DFT results

Within r2SCAN meta-GGA, YAgAl2 (No. 166) is found to have a bulk modulus B of 91 GPa.
(C12H10O4N2)Cl2 (C2) was studied in r²SCAN+rVV10, where its bulk modulus B equals 19 GPa.
Within r2SCAN meta-GGA, SrP2O6 (P21/c) is found to have a bulk modulus B of 52 GPa.
Within r2SCAN meta-GGA, Ba4PdAg2 (No. 12) is found to have a bulk modulus B of 18 GPa.
Within r²SCAN+U, TiTaMoO6 (No. 163) is found to have a bulk modulus B of 196 GPa.
Within r2SCAN meta-GGA, CuGeF6 (No. 14) is found to have a bulk modulus B of 50 GPa.
Within r²SCAN+U, Ba3CrZr2O9 (C2/m) is found to have a bulk modulus B of 165 GPa.
Heusler Ru2TaAl was studied in r2SCAN meta-GGA, where its bulk modulus B equals 261 GPa.
In the lab, Sr(N3)2 (Fddd) shows a bulk modulus of 49.1 GPa. Within r2SCAN meta-GGA, Sr(N3)2 (Fddd) is found to have a bulk modulus B of 42 GPa.
Within r2SCAN meta-GGA, HfZr2NiIr2Al3 (Amm2) is found to have a bulk modulus B of 170 GPa.
Within r2SCAN meta-GGA, Pd4Cu3Sb2 (C2/m) is found to have a bulk modulus B of 146 GPa.
CrFeB (No. 69) was studied in r2SCAN meta-GGA, where its bulk modulus B equals 226 GPa.